Calculated properties

trigonal In2NP (space group P3m1)
functional: LDA
theoretical electronic band gap: 0.0 eV

rocksalt LiBr (space group Fm-3m)
functional: GW (G0W0 from PBEsol)
theoretical electronic band gap: 7.2 eV
experimental value: band gap 7.6 eV

tetragonal B2AsBi (space group P-4m2)
functional: GGA-PBEsol
theoretical electronic band gap: 0.2 eV

hcp Cd (space group P63/mmc), at 2 GPa
functional: GGA-PBEsol
theoretical electronic band gap: 0.0 eV
experimental value: Cd (P63/mmc) at ambient pressure: band gap 0 eV (a metal, no gap)

antifluorite Li2O, at 3 GPa
functional: GW (G0W0 from LDA)
theoretical electronic band gap: 7.8 eV
experimental value: Li2O (Fm-3m) at ambient pressure: band gap 8.0 eV (single crystal)

rhombohedral RbO3Br (space group R3m)
functional: LAK
theoretical electronic band gap: 4.4 eV

LiF (space group Fm-3m), at 10 GPa
functional: GW (G0W0 from PBE)
theoretical electronic band gap: 14.7 eV
experimental value: LiF (Fm-3m) at ambient pressure: band gap 13.7 eV (single crystal, optical absorption)

1T-SnS2, +0.8% biaxial strain in the (0001) plane
functional: HSE06@PBE
theoretical electronic band gap: 1.9 eV
experimental value: unstrained SnS2 (berndtite, P-3m1): band gap 2.1 eV

cubic TaWTiRu (space group F-43m), on the lattice of TaWMoRu
functional: AM05
theoretical electronic band gap: 0.0 eV

trigonal TaWMoAs3 (space group P3m1), on the lattice of TaWMoP3
functional: GGA-PBEsol
theoretical electronic band gap: 0.0 eV

marcasite-type FeSe2 (space group Pnnm)
functional: GW (G0W0 from PBE)
theoretical electronic band gap: 0.6 eV
experimental value: band gap 1.0 eV (orthorhombic)

α-Ti, -1.5% biaxial strain in the (0001) plane
functional: GGA-PBEsol
theoretical electronic band gap: 0.0 eV
experimental value: unstrained Ti (P63/mmc): band gap 0 eV (a metal, no gap)

KI (space group Fm-3m), at 3 GPa
functional: RPBE
theoretical electronic band gap: 4.6 eV
experimental value: KI (Fm-3m) at ambient pressure: band gap 6.3 eV (direct)

orthorhombic YRu2Si2 (space group Fmmm)
functional: GGA-PBEsol
theoretical electronic band gap: 0.0 eV

fluorite CdF2, +2.4% biaxial strain in the (001) plane, other dimensions held
functional: LDA
theoretical electronic band gap: 2.6 eV
experimental value: unstrained CdF2 (Fm-3m): band gap 8.0 eV (approximate value)

tetragonal CsBr2F (space group P4/mmm), +2% biaxial strain in the (001) plane
functional: r²SCAN
theoretical electronic band gap: 2.2 eV

cubic AuGa2 (space group Fm-3m)
functional: LDA (VWN)
theoretical electronic band gap: 0.0 eV
experimental value: band gap 0 eV (CaF2 type, a metal, no gap)

β-LiAl (space group Fd-3m), at 5 GPa
functional: RPBE
theoretical electronic band gap: 0.0 eV
experimental value: LiAl (NaTl type, Fd-3m) at ambient pressure: band gap 0 eV (metallic, no gap)

tetragonal ordered In0.5Al0.5Sb (space group P-4m2), -0.75% biaxial strain in the (001) plane
functional: HSE06
theoretical electronic band gap: 1.3 eV

monoclinic ordered CdTe0.75Se0.25 (space group Cm)
functional: LDA
theoretical electronic band gap: 0.3 eV

cubic AuCuAl (space group F-43m)
functional: r²SCAN
theoretical electronic band gap: 0.0 eV

lithium niobite (LiNbO2), at 4 GPa
functional: HSE06@PBE
theoretical electronic band gap: 2.5 eV

tetragonal RbCaAs (space group P4/nmm)
functional: rev-vdW-DF2
theoretical electronic band gap: 1.3 eV

cubic InP (space group F-43m), +2% biaxial strain in the (111) plane, other dimensions held
functional: GW (G0W0 from PBE)
theoretical electronic band gap: 0.9 eV
experimental value: unstrained InP (sphalerite, F-43m): band gap 1.35 eV (at Γ)

tetragonal AlBAs2 (space group P-4m2)
functional: HSE06
theoretical electronic band gap: 1.4 eV

zincite (ZnO), +3.6% biaxial strain in the (0001) plane, other dimensions held
functional: GGA-PBE
theoretical electronic band gap: 0.8 eV
experimental value: unstrained ZnO (wurtzite, P63mc): band gap 3.2 eV

antifluorite Li2S, +1.5% biaxial strain in the (110) plane
functional: GGA-PBEsol
theoretical electronic band gap: 3.2 eV

tetragonal TiInN2 (space group P4/mmm)
functional: LDA
theoretical electronic band gap: 0.0 eV

hexagonal RuNbN2 (space group P-6m2), on the lattice of TaNbN2
functional: AM05
theoretical electronic band gap: 0.0 eV

rhombohedral BeHgS2 (space group R3m), +3.6% uniaxial strain along [0001], other dimensions held
functional: LAK
theoretical electronic band gap: 1.0 eV

trigonal GaAl2As3 (space group P3m1)
functional: HSE06@PBE
theoretical electronic band gap: 1.9 eV

cubic TaBe2 (space group Fd-3m)
functional: AM05
theoretical electronic band gap: 0.0 eV